First-principles data

strontium indium sulfide (No. 63) / HSE06 / calculated direct gap Eg^dir 1.88 eV
CrPS3 (No. 157) / r2SCAN / calculated electronic band gap 0.6 eV
cesium strontium iodide (No. 63) / r2SCAN / calculated electronic band gap 4.3 eV
LaF3 (P63/mmc) / rev-vdW-DF2 / mean atomic volume 14 Å^3/atom; vs experimental value: volume 13.70 Å³/atom (diffraction)
cesium gold fluoride CsAu2F7 (No. 15) / r2SCAN / E_f -1.6 eV atom⁻¹
PbMg(TeO3)2 (No. 148) / AFQMC on cohesion (against r2SCAN) / cohesive energy correction ΔE_coh from AFQMC 0.00 eV atom⁻¹
SrZnBr4 (I41/amd) / r2SCAN+rVV10 / net spin moment 0.0 μB/atom
barium chromium sulfide Ba3CrS5 (No. 193) / r2SCAN / crystallographic density Dx 4.62 g/cm3 / cohesion energy 4.57 eV atom⁻¹ / DOS(EF) 0.07 per eV per atom
rubidium lithium cadmium sulfide RbLiCd3S4 (No. 156) / r2SCAN / E_f -1.0 eV atom⁻¹
cesium lithium tin arsenide CsLiSnAs2 (No. 119) / r2SCAN+rVV10 / net spin moment 0.0 μB/atom
Ac2MnMoO6 (P-1) / r2SCAN+U / mean atomic volume 14 Å^3/atom
AgBe2AlO4 (P-3m1) / TASK / calculated difference between the minimum direct gap and the fundamental gap with the TASK functional 1.09 eV
thorium vanadium oxide ThV2O6 (No. 139) / r2SCAN+rVV10 / net spin moment 0.0 μB/atom
NaBC5 (No. 6) / r2SCAN / crystallographic density Dx 2.03 g/cm3 / formation energy ΔEcp relative to the most competing phases 14 meV/atom / cohesion energy 6.58 eV atom⁻¹
sodium cadmium sulfide Na2Cd4S5 (No. 160) / r2SCANh / calculated electronic band gap 1.9 eV
gold monochloride (No. 141) / r2SCAN+D4 / E_f -0.3 eV atom⁻¹; vs experimental value: formation enthalpy -34.7 kJ/mol (298.15 K)
rubidium sodium niobium oxide RbNa2NbO4 (No. 121) / r2SCAN / r2SCAN high-frequency relative permittivity 2.73
Na3Co2SiO6 (No. 12) / r2SCAN / mean atomic volume 9 Å^3/atom
silver vanadium fluoride Ag2V2F15 (No. 10) / r2SCAN+U / mean atomic volume 19 Å^3/atom
intermetallic Co3Pt (No. 59) / r2SCAN / largest site-resolved magnetic moment 2.05 μB / magnetization 1.46 T / absolute value of the spin polarization at EF 51 % / FM stabilisation energy against the most favourable competing order 112 meV per magnetic atom; vs experimental value: Co3Pt (phase not stated): saturation magnetisation 1.382 T (chemically ordered)
thorium cobalt hydride ThCoH4 (No. 11) / r2SCAN / E_f -0.4 eV atom⁻¹
aluminium oxyhydroxide (No. 19) / r2SCAN / mean atomic volume 7 Å^3/atom; vs experimental value: AlO(OH) (Pnma): volume 7.37 Å³/atom (diffraction)
BNTe3 (No. 150) / r2SCAN / crystallographic density Dx 5.21 g/cm3 / formation energy ΔEcp relative to the most competing phases 63 meV/atom / cohesion energy 4.05 eV atom⁻¹
scandium chromium silicide Sc3Cr2Si3 (No. 63) / r2SCAN / mean atomic volume 17 Å^3/atom